Simulation summary

Q: What does DFT-HSE06 give for tetragonal MgZnCdBeSe4 (No. 82)?
A: The theoretical energy gap is 2.84 eV.

Task: estimate the MS1 result for tetragonal MgScSe2 (No. 123).
Answer: cell volume per atom 20.8 Å^3/atom

Task: estimate the DFT-HSE06 result for rock-salt ScSe (remark: without LO-TO splitting).
Answer: top zone-centre optical mode 247 1/cm

Task: estimate the DFT-HSE06 result for Ge5SSe4 (C2/m).
Answer: cell volume per atom 21.7 Å^3/atom

Task: estimate the MACE-MPA-0 (machine-learned potential) result for hexagonal BaNi3Li2 (No. 191).
Answer: Hill shear modulus 22.59 GPa, polycrystalline Young's modulus (Hill) 59.88 GPa, C11 98.28 GPa, C12 51.52 GPa, C13 28.06 GPa and C33 104.3 GPa

Q: What does PET-OMAD-S (machine-learned potential) give for monoclinic KGaSe2 (No. 15)?
A: The softest optical mode frequency at q = 0 (negative if unstable) is 24.29 1/cm.

Q: What does DFT-HSE06 give for trigonal Sc3Y2GaN6 (No. 156) (using the Sc3In2GaN6 cell parameters)?
A: The theoretical energy gap is 2.99 eV.

Q: What does optB86b-vdW+U give for La3CoSn (Pm-3m)?
A: The cell volume per atom is 29.1 Å^3/atom.

Task: estimate the DFT-HSE06 result for tetragonal Fe6AlGaSi4 (No. 139).
Answer: bulk modulus B 259 GPa

Task: estimate the DFT-r2SCAN result for tetragonal Sr2CoAuN (No. 123) (remark: without LO-TO splitting).
Answer: top zone-centre optical mode 775 1/cm

Q: What does MACE-MPA-0 (machine-learned potential) give for orthorhombic WTi3C4 (No. 25)?
A: The cell volume per atom is 10.7 Å^3/atom.

Q: What does HSE03+SOC give for tetragonal Al4NSb3 (No. 121) (+4.5% strain applied along the [110] axis)?
A: The theoretical energy gap is 0.16 eV.

As measured, InTaO4 (P2/c) has a highest zone-centre phonon of 829 cm⁻¹ (powder, Raman scattering).
Q: What does DFT-PBEsol give for wolframite-type InTaO4 (remark: without LO-TO splitting)?
A: The top zone-centre optical mode is 802 1/cm.

Task: estimate the DFT-HSE06 result for HgZnSn2Bi4 (I-4).
Answer: theoretical energy gap 0.00 eV

Q: What does DFT-HSE06 give for SrSn4Se5 (Immm) (-2% uniaxial strain along [010])?
A: The theoretical energy gap is 0.42 eV.

Q: What does PET-OMat-S (machine-learned potential) give for rhombohedral Mn5S2Te3 (No. 160) (remark: not the ground state)?
A: The bulk modulus B is 28 GPa.